Calculated properties

CoNiSbI (space group P3m1) was studied in PBE, where its theoretical band gap E_g equals 0.00 eV.
The (112̄0) surface plane of CuGaSSe (space group P3m1) (7.9 Å film) was studied in PBE, where its VBM depth below vacuum equals 5.03 eV.
Within LAK, Ca3GeN (space group Pm-3m) is found to have a mean atomic volume of 22.5 Å³ per atom. When it is measured, the volume is 21.53 Å³/atom (diffraction).
The (112̄0) surface plane of GaAlSb₂ (space group R3m) (8.7 Å film) was studied in PBEsol, where its average distance from each atom to its closest neighbor equals 2.648 angstrom, its geometric slab thickness excluding atomic radii equals 7.182 angstrom and its shortest interatomic distance equals 2.629 angstrom.
Within optB88-vdW, ZrSnSe₄ (space group P2/m) (remark: doubtful: it includes the strain energy of another functional's geometry) is found to have a formation energy of -0.81 eV/atom.
LiPd₇ (space group Fm3̄m) was studied in PBE (remark: doubtful), where its near-Fermi-level density of states (DOS, window half-width ≈ 0.4 eV) equals 1.154 states/eV per atom.
Within PET-OMat-S (machine-learned potential), the (101̄0) surface plane of NiAs-type chromium monoantimonide (7.0 Å film) is found to have a surface energy per unit area of 0.90 J/m2.
Sn₂GeSi (space group P3m1) was studied in r²SCAN, where its near-Fermi-level density of states (DOS, window half-width ≈ 0.4 eV) equals 0.121 states/eV per atom.
Within rVV10, AuI (aurous iodide) (space group P4₂/ncm) is found to have a theoretical band gap E_g of 1.14 eV.
Substitutional In on the Mo site (site 2 of 2) in TiMoN₂ (space group P3m1) (1 in 8) was studied in r²SCAN, where its a-axis length equals 2.891 angstrom, its unit-cell edge length c equals 11.15 angstrom, its ⟨d⟩ from the doped site to its 6 NNs equals 2.338 angstrom and its ΔV_atom/V_atom equals 2.139 %.
A neutral missing vanadium atom in rutile vanadium(IV) oxide (space group P4₂/mnm) (24-atom cell, O-rich) was studied in PBEsol, where its E_form equals -2.62 eV.
Within LDA, a neutral N interstitial in Sc₃InN₄ (space group I4/mmm) (32-atom cell) is found to have a total spin moment m_s of the cell of 0.977 Bohr magnetons and a largest local magnetic moment (spin contribution) of 0.324 Bohr magnetons.
MnMoO₄ (manganese(II) molybdate) (space group P2/c) was studied in r²SCAN (remark: not the ground state; doubtful: it includes the strain energy of another functional's geometry), where its formation energy equals -2.03 eV/atom. As measured, MnMoO4 (C2/m) has a formation enthalpy of -284.8 kcal/mol (298 K, solution calorimetry).
Within r²SCAN, Cd substituting for Ga in InGaN2 (space group I-42d) (1 in 8) is found to have an a-axis length of 4.788 angstrom, a unit-cell edge length c of 9.552 angstrom, a ⟨d⟩ from the doped site to its 4 NNs of 2.206 angstrom and a ΔV_atom/V_atom of 1.991 %.
Within PBEsol, Cl substituting for N in Hf2CN (space group P4/mmm) (1 in 8) (remark: doubtful: it includes the strain energy of another functional's geometry) is found to have an energy of substitution of 4.06 eV.
A neutral Ag-on-Ni antisite defect (next to 2 Ag and 10 Ni) in Ni₇Ag (space group Fm3̄m) (32-atom cell) was studied in r²SCAN, where its avg. 1NN radial relaxation around the defect (+ outward, − inward) equals 0.070 angstrom and its largest host-atom relaxation distance equals 0.079 angstrom.